Sc3HfCo4 (No. 47), ferromagnetic (010) planes stacked antiferromagnetically
functional: DFT (r2SCAN)
mean density of states in a window of roughly ±0.4 eV centred on E_F: 0.525 states/eV per atom
maximum atom-resolved spin moment: 0.893 μB

VSe (P63/mmc), +2.4% biaxial strain in the (10-10) plane
functional: DFT (r2SCAN)
remark: not the ground state; doubtful
strain energy per atom: 9.585 meV atom⁻¹

Pb2SiGe2 (No. 8), uniaxially strained by +2% along [100], zero transverse strain
functional: DFT (r2SCAN)
⟨d_NN⟩: 2.560 Å
shortest bond length from Ge to its first coordination sphere: 2.425 Å
distance from germanium to the furthest atom in its first coordination sphere: 2.826 Å

Mg2HfBiO6 (No. 146)
functional: PET-MAD-S 1.6 (machine-learned potential)
atomic volume: 11.9 Å3/atom

InGa2AlAs4 (I-4)
functional: DFT (LDA)
hole effective mass (harmonic mean over directions): 0.096 m_0

Cd2SiGeP3Bi (P1)
functional: TASK
hole effective mass (harmonic mean over directions): 0.195 m_0

rhombohedral barium titanate
functional: rigid-ion Morse (force field)
remark: doubtful
atomic volume: 12.8 Å3/atom
experimental value: volume = 12.84 Å³/atom (diffraction)

NaSc2BiO6 (R3)
functional: HLE17
remark: doubtful
hole effective mass (harmonic mean over directions): 5.582 m_0

Ba2Sc2Sn2O (I4/mmm)
functional: DFT (r2SCAN)
E_f: -1.51 eV atom⁻¹

CaMgW4O10 (No. 38)
functional: DFT (r2SCAN)
mean density of states in a window of roughly ±0.4 eV centred on E_F: 0.439 states/eV per atom

Ta5VRhSb (No. 25)
functional: r2SCAN+rVV10
mean density of states in a window of roughly ±0.2 eV centred on E_F: 0.949 states/eV per atom
near-E_F spin polarization: 18.71 %
maximum atom-resolved spin moment: 1.170 μB

Gd2S3-type yttrium oxide (No. 62), under an applied pressure of 10 GPa
functional: hybrid DFT (HSE06)
distance from oxygen to the furthest atom in its first coordination sphere: 2.557 Å
ΔV/V_0: -5.547 %

titanium ditelluride (TiTe2) (No. 194)
functional: PBEsol+DMFT
long-time d-shell moment in the paramagnet (maximum over sites): 0.107 μB
largest instantaneous d-shell magnetic moment: 1.524 μB
quasiparticle mass enhancement 1/Z: 1.126

Ag2CuSbSe4 (No. 38)
functional: hybrid DFT (HSE06)
remark: doubtful: it includes the strain energy of another functional's geometry
energy per atom referenced to the I-42m atomic arrangement: 93.44 meV atom⁻¹

NbIrGe (P-42m)
functional: DFT (r2SCAN)
K_0: 188 GPa

La2Zr2O7 (C2/m), -3% biaxial strain in the (001) plane
functional: hybrid DFT (HSE06)
lattice constant a: 6.913 Å
cell length b: 9.780 Å
lattice constant c: 5.870 Å
ρ_calc: 4.864 g/cc
⟨d_NN⟩: 2.044 Å
shortest bond length from O to its first coordination sphere: 1.965 Å
experimental value: unstrained La2Zr2O7 (Fd-3m): density = 5940 kg/m³, or 5.94 g/cm³

KO (Cmce)
functional: PET-MAD-S 1.6+D3(BJ) (machine-learned potential)
atomic volume: 18.3 Å3/atom
experimental value: volume = 19.10 Å³/atom (diffraction)

TaZnPd6 (No. 187)
functional: hybrid DFT (HSE06)
mean density of states in a window of roughly ±0.2 eV centred on E_F: 0.230 states/eV per atom

RhC6N6H3 (No. 162), under biaxial strain of -2.4% in the (0001) plane
functional: hybrid DFT (HSE06)
calculated smallest valence-to-conduction band gap at the same k-point: 7.131 eV
hole effective mass (harmonic mean over directions): 2.627 m_0
strain energy per atom: 1.015 meV atom⁻¹
avg. in-plane stress (+ = tension): -0.491 GPa

NbAg5 (P4/mmm)
functional: DFT (r2SCAN)
ρ_calc: 10.12 g/cc
⟨d_NN⟩: 2.837 Å
lattice constant a: 2.837 Å
lattice constant c: 12.88 Å
average distance from the Nb site to its 12 nearest neighbors: 2.930 Å

PbTe (P63/mmc), started as NiAs type
functional: DFT (r2SCAN)
atomic volume: 35.5 Å3/atom
experimental value: PbTe (Fm-3m): volume = 33.90 Å³/atom (diffraction)

strontium digallide (SrGa2) (No. 191), ε_[1-100] = +4.5%, uniaxial
functional: PBEsol+D3(BJ)
atomic volume: 24.7 Å3/atom

CoNi5O8 (F-43m), -1% biaxial strain in the (111) plane
functional: CHGNet 0.3.0 (machine-learned potential)
strain energy per atom: 1.027 meV atom⁻¹
avg. in-plane stress (+ = tension): -1.645 GPa

BaLuMn2O6 (P4/mmm)
functional: OFR2
mean density of states in a window of roughly ±0.2 eV centred on E_F: 0.114 states/eV per atom
near-E_F spin polarization: 96.50 %
maximum atom-resolved spin moment: 3.190 μB

HgIn4P4S (No. 160)
functional: DFT (PBEsol)
atomic volume: 25.4 Å3/atom

Cd5BeS3Se3 (No. 156)
functional: PET-MAD-S 1.6 (machine-learned potential)
K_0: 57 GPa

TiAlN2 (No. 51)
functional: DFT (PBEsol)
atomic volume: 10.5 Å3/atom

CuSbN2 (No. 122)
functional: DFT (PBEsol)
C44: 56.55 GPa
ν_H: 0.368
polycrystalline longitudinal sound velocity: 5.441 km s⁻¹
transverse sound velocity v_t of the polycrystalline aggregate: 2.487 km s⁻¹
Debye temperature from elastic wave velocities: 353.3 K

MnNi5Ga6 (No. 71), under biaxial strain of +2% in the (001) plane
functional: DFT (PBEsol)
remark: not the ground state
total magnetic moment per atom: 0.18 Bohr magnetons per atom

SnC6Si (No. 38), uniaxially strained by +2% along [010], zero transverse strain
functional: sX-LDA
calculated electronic band gap: 0.00 eV

HfVO4 (C2/m)
functional: DFT (PBEsol)
remark: doubtful: the gap is so narrow that the bands may be inverted
electron effective mass m*: 2.47 m_0

CaMg2S3 (No. 12)
functional: optB88-vdW
calculated electronic band gap: 3.48 eV